With DFT (PBEsol), we obtain for fcc Ni a lattice parameter along the a axis of 3.461 angstrom, a D_calc of 9.401 g cm⁻³, an average nearest-neighbour interatomic distance of 2.448 angstrom, a shortest Ni–X distance (X in the first shell) of 2.448 angstrom and a longest Ni–X distance (X = first-shell neighbor) of 2.448 angstrom. When it is measured, a = 3.524 Å (fcc) and the density is 8.902 g/cm³ (99.95% pure).
With r2SCAN meta-GGA, we obtain for γ''-NbNi3 (I4/mmm) a lattice parameter along the a axis of 3.605 angstrom, a lattice constant c of 7.417 angstrom, a D_calc of 9.265 g cm⁻³, an average nearest-neighbour interatomic distance of 2.549 angstrom and a d_min(Ni–any atom) of 2.549 angstrom. Experimentally, it has a = 3.624, c = 7.406 Å (γ'' (body-centred tetragonal)).
With r2SCAN meta-GGA, we obtain for Ga5P3As2 (C2) (-1% (010) biaxial strain) a lattice parameter along the a axis of 12.25 angstrom, a cell length b of 5.580 angstrom, a lattice constant c of 8.663 angstrom, a D_calc of 4.689 g cm⁻³, an average nearest-neighbour interatomic distance of 2.370 angstrom and a shortest P–X distance (X in the first shell) of 2.354 angstrom.
Calculations on Cd5Se4Te (R3m) (+1% (11-20) biaxial strain) with HSE06 hybrid DFT yield a lattice parameter along the a axis of 4.426 angstrom, a lattice constant c of 54.52 angstrom, a D_calc of 5.470 g cm⁻³, an average nearest-neighbour interatomic distance of 2.687 angstrom, a shortest Se–X distance (X in the first shell) of 2.666 angstrom and a longest Se–X distance (X = first-shell neighbor) of 2.695 angstrom.
With DFT (PBEsol), we obtain for Nb5CrMn4 (P4/mmm) (-3% biaxial strain in the (001) plane) a lattice parameter along the a axis of 2.944 angstrom, a lattice constant c of 15.51 angstrom, a D_calc of 9.095 g cm⁻³, an average nearest-neighbour interatomic distance of 2.593 angstrom, a shortest Cr–X distance (X in the first shell) of 2.606 angstrom and a longest Cr–X distance (X = first-shell neighbor) of 2.606 angstrom.
With r2SCAN+D3(BJ), we obtain for C16H6Cl2N4 (P2_1/c) a lattice parameter along the a axis of 3.735 angstrom, a cell length b of 19.20 angstrom, a lattice constant c of 8.967 angstrom, a D_calc of 1.724 g cm⁻³, an average nearest-neighbour interatomic distance of 1.253 angstrom and an angle β between the conventional lattice vectors a and c of 103.1 °.
With r2SCAN meta-GGA, we obtain for Ni3Bi2Te2 (C2/m) a lattice parameter along the a axis of 12.46 angstrom, a cell length b of 4.051 angstrom, a lattice constant c of 6.777 angstrom, a D_calc of 9.643 g cm⁻³, an average nearest-neighbour interatomic distance of 2.614 angstrom and an angle β between the conventional lattice vectors a and c of 121.2 °.
Calculations on Hf6InGaN (P3m1) with r2SCAN meta-GGA yield a lattice parameter along the a axis of 6.210 angstrom, a lattice constant c of 5.080 angstrom, a D_calc of 12.43 g cm⁻³ and an average nearest-neighbour interatomic distance of 2.418 angstrom.
Calculations on Ba2CdZnO2S2 (P3m1) with r2SCAN+rVV10 yield a lattice parameter along the a axis of 4.118 angstrom, a lattice constant c of 12.18 angstrom, a D_calc of 5.092 g cm⁻³ and an average nearest-neighbour interatomic distance of 2.261 angstrom.
Calculations on Ca2ZnSb2 (C2/m) with r2SCAN meta-GGA yield a lattice parameter along the a axis of 12.28 angstrom, a cell length b of 4.379 angstrom, a lattice constant c of 11.81 angstrom, a D_calc of 4.715 g cm⁻³, an average nearest-neighbour interatomic distance of 2.871 angstrom and an angle β between the conventional lattice vectors a and c of 120.4 °.
With HSE06+D3, we obtain for C5H11NO5 (Cc) (pressure: 6 GPa) a lattice parameter along the a axis of 8.938 angstrom, a cell length b of 9.864 angstrom, a lattice constant c of 7.567 angstrom, a D_calc of 1.830 g cm⁻³, an average nearest-neighbour interatomic distance of 1.096 angstrom and a shortest H–X distance (X in the first shell) of 0.982 angstrom.
With r2SCAN meta-GGA, we obtain for güggenite (MgCu2O3) a lattice parameter along the a axis of 4.018 angstrom, a cell length b of 9.349 angstrom, a lattice constant c of 3.170 angstrom, a D_calc of 5.561 g cm⁻³, an average nearest-neighbour interatomic distance of 1.936 angstrom and a shortest O–X distance (X in the first shell) of 1.905 angstrom. In experiments on MgCu2O3 (Pmmn), a = 4, b = 9.35, c = 3.19 Å (diffraction, on the paper's own axes).